Computed values

Sn3ZrS5BrTe2 [Cm] (well-separated dopants) was studied in r²SCAN+SOC, where its average DOS within approximately ±0.4 eV of the Fermi level equals 0.256 states/eV per atom.
The point defect Fe_Ir in Ir2CaGe2 [I4/mmm] (on 1 of 10 sublattice sites) was studied in r2SCAN, where its unit-cell edge length a equals 4.152 Å, its lattice parameter c equals 10.31 Å, its mean distance between the dopant and its 4 nearest neighbours equals 2.342 Å and its volumetric strain based on volume per atom equals -0.865 %.
Within WC, the (100) surface of NbWGe4 [C2/m] (12.5 Å film) is found to have an average DOS within approximately ±0.2 eV of the Fermi level of 0.574 states/eV per atom.
Within GW (G0W0@r²SCAN), GeNO2 [Pm] is found to have a calculated maximum gap around the Fermi energy of 6.004 eV and a calculated E_LUMO − E_HOMO of 6.004 eV.
Within HISS, the (110) Tl2MgCl4 surface [C2/m] (d_slab = 10.8 Å) is found to have a calculated direct band gap of 5.056 eV.
Within WC, the point defect Pd_S^× in braggite Pt3PdS4 (32-atom supercell) is found to have a calculated maximum gap around the Fermi energy of 0.245 eV and a calculated E_LUMO − E_HOMO of 0.245 eV.
Within r²SCAN+SOC, the (010) Sn2MgNa6 surface [C2/m] (d_slab = 10.9 Å) is found to have an average DOS within approximately ±0.2 eV of the Fermi level of 0.170 states/eV per atom.
Within HSE06, the point defect Cl_Se (site 1 of 2) in ZnBeSe2 [Pna2_1] (on 1 of 16 sublattice sites) is found to have a substitution energy of 1.92 eV.
Within PBEsol, ordered Zn0.5Cd0.5Se [Pmn2_1] is found to have an optical transition energy (median) of 4.653 eV and an alloy formation enthalpy from the P42/mnm parent compounds ZnSe and CdSe of 16.54 meV/atom.
Within HSE06, Ru substituting for V in B-V2O5 [C2/c] (1 in 8) is found to have a calculated maximum gap around the Fermi energy of 1.896 eV, a calculated E_LUMO − E_HOMO of 1.896 eV and a total magnetization of the cell of 3 μB. Measurements on undoped V2O5 (orthorhombic layered (Pmmn)) find an optical gap of 2.3 eV (single crystal, 300 K, transmission EELS).
The point defect Vac_O^× (site 2 of 2) in RuHfPb2O6 [I4/m] (supercell size: 30 atoms, reference: pure elements) was studied in r²SCAN+rVV10 (remark: doubtful: it includes the strain energy of another functional's geometry), where its defect formation energy equals 4.32 eV.
Rh substituting for Ni in MoNiAl10 [R-3] (1 in 4) was studied in r2SCAN, where its unit-cell edge length a equals 4.891 Å, its lattice parameter c equals 26.02 Å, its mean distance between the dopant and its 12 nearest neighbours equals 2.763 Å and its volumetric strain based on volume per atom equals 0.144 %.
Within r2SCAN, MnMgRbCsF6 [Pmmm] is found to have a ρ of 4.623 g/cc, a mean nearest-neighbour distance of 2.231 Å, a unit-cell edge length a of 4.197 Å, a unit-cell edge length b of 5.914 Å, a lattice parameter c of 5.956 Å and an average distance between Rb and its 12 nearest neighbours of 2.944 Å.
Within r2SCAN, the (0001) Ni3PtCo3 surface [P6_3/m] (d_slab = 10.2 Å) is found to have a work function Φ of 4.98 eV.
A (100) film of CaInN (about 11 Å thick (on the ordered crystal's own axes)) was studied in SCAN+rVV10, where its work function Φ equals 3.18 eV.
Within PBEsol, the (010) Hg2CdS3 surface [Cc] (d_slab = 6.2 Å) is found to have a γ_surf of 0.36 J m⁻².
Within HSE06, a (11-20) film of CuGdO2 (thickness t ≈ 7 Å (ordered-cell indices), Ga substitution at the outermost Gd sites) is found to have a highest spin moment of any atom of 6.935 μB.
The point defect Pd_Mo in Mo2ZrO8 [P-3m1] (with 16.7% palladium) was studied in HSE06+D3, where its calculated maximum gap around the Fermi energy equals 2.501 eV and its calculated E_LUMO − E_HOMO equals 2.501 eV.
A (110) film of CoRh (approx. thickness: 9 Å, orientation: {100} (parent cubic basis), substitution: Nb for outermost Co) was studied in HISS, where its average DOS within approximately ±0.2 eV of the Fermi level equals 0.432 states/eV per atom, its near-EF spin polarization equals -3.65 % and its highest spin moment of any atom equals 2.378 μB.
Within PBEsol, HgAgCuSiS4 [Pc] is found to have an E_f of -0.40 eV/atom.
Within BEEF-vdW, a neutral Pd vacancy (next to 12 Au) in Pd3Au7 [C2/m] (30-atom cell) is found to have an average DOS within approximately ±0.4 eV of the Fermi level of 0.368 states/eV per atom.
the (100) Ga2AgPtSr surface [P4/nmm] (d_slab = 4.4 Å) was studied in PBEsol, where its work function Φ equals 3.33 eV.
the (010) Hg4BeTe5 surface [Cm] (d_slab = 4.5 Å) was studied in PBEsol, where its γ_surf equals 0.16 J m⁻².
The point defect Ni_Cu^× in Al3CuNi4 [P4/mmm] (supercell size: 32 atoms, reference: pure elements) was studied in r2SCAN, where its defect formation energy equals 0.19 eV.
the (100) GaAu2MgBa surface [I-4m2] (d_slab = 4.4 Å) was studied in r²SCAN+SOC (remark: doubtful), where its average DOS within approximately ±0.2 eV of the Fermi level equals 0.464 states/eV per atom.
Within HISS, the (111) surface of YbIn3 [Pm-3m] (7.9 Å film) is found to have a calculated band gap of 0.00 eV.
The point defect Re_V in L12 Co3V (on 1 of 8 sublattice sites) was studied in r²SCAN+SOC, where its average DOS within approximately ±0.4 eV of the Fermi level equals 0.806 states/eV per atom.
Tl substituting for Hg in Mg3HgZn2Te6 [P3m1] (1 in 4) was studied in HSE06 (remark: doubtful: it includes the strain energy of another functional's geometry), where its substitution energy equals 0.82 eV.
Within MGGAC, Pt3Hf2Mg2 [R-3m] is found to have an average DOS within approximately ±0.2 eV of the Fermi level of 0.387 states/eV per atom.
Within HSE06, the point defect Va_I^× in VCsI3 [P6_3/mmc] (supercell size: 30 atoms, reference: pure elements) (remark: not the ground state) is found to have a defect formation energy of 3.03 eV.
A (010) film of MgSc3Zn (about 10 Å thick ({001} on the underlying tetragonal axes)) was studied in r2SCAN, where its average DOS within approximately ±0.2 eV of the Fermi level equals 1.125 states/eV per atom.
the (010) SiGe2N4 surface [P2_1/m] (d_slab = 4.5 Å) was studied in optB86b-vdW, where its E_vac − E_CBM equals 5.58 eV.